Computed values

| Formula | Space group | System | Method | E_vac − E_CBM [eV] | experiment |
|---|---|---|---|---|---|
| MgGeAs2 | I-42d, #122 | (101) surface plane, terminated by a half-occupied layer of As over Mg, from the bulk band edges | DFT (r2SCAN) | 3.44 | - |
| YMgScSe4 | Imma, #74 | (001) surface plane, terminated by a half-occupied layer of Mg over 2 Se, from the bulk band edges | hybrid DFT (HSE06) | 3.67 | - |
| perovskite CaPbO3 | - | (010) surface plane, terminated by CaO over O, from the bulk band edges | hybrid DFT (HSE06) | 4.16 | - |
| rock-salt AgCl | Fm-3m | (311) surface, ending in half a plane of Cl over Ag, from the bulk band edges | hybrid DFT (HSE06) | 4.26 | AgCl (Fm-3m): electron affinity 3 eV |
| MgCd2O3 | Cmc2_1, #36 | (110) surface plane, terminated by MgCdO over O, from the bulk band edges | DFT (r2SCAN) | 4.61 | - |
| MgCdSe2 | R3m | (01-18) surface, ending in MgCdSe2 over MgCdSe2, from the bulk band edges | hybrid DFT (HSE06) | 4.12 | - |
| Bi2S3 | C2/m, #12 | (100) surface plane, terminated by S over S and Bi, from the bulk band edges | hybrid DFT (HSE06) | 4.95 | - |
| olivine Mn2GeS4 | - | (110) surface plane, terminated by 2 S over GeS2, from the bulk band edges | DFT (r2SCAN) | 4.46 | - |
| ternary skutterudite Rh2Ge3Se3 | R-3 | (01-12) surface, ending in Ge over Ge2Se2, from the bulk band edges | DFT (r2SCAN) | 3.92 | - |
| C10H8N6Se2Zn | Cmce | (001) surface, ending in Se over C, N (out of C2N3) and Zn, from the bulk band edges | r2SCAN+rVV10 | 5.20 | - |
| Sr2VO4Cl | Pbcm, #57 | (100) surface plane, terminated by Cl over Sr, from the bulk band edges | hybrid DFT (HSE06) | 2.35 | - |
| WZ InP | - | (10-10) surface plane, terminated by InP over InP, from the bulk band edges | hybrid DFT (HSE06) | 4.05 | InP (zincblende, F-43m): electron affinity 4.38 eV |
| Cu2MgGeTe4 | I-42m | (001) surface, ending in half a plane of Cu over 2 Te, from the bulk band edges | hybrid DFT (HSE06) | 4.15 | - |
| Sc2ZrMoO8 | Cmmm, #65 | (100) surface plane, terminated by O over O, from the bulk band edges | DFT (r2SCAN) | 5.51 | - |
| ZrSeS2 | P21/m | (001) surface, ending in 2 S over Zr, from the bulk band edges | hybrid DFT (HSE06) | 4.51 | - |
| ScIn(AsO4)2 | I-4m2, #119 | (110) surface plane, terminated by 2 O over InAs, from the bulk band edges | DFT (r2SCAN) | 4.79 | - |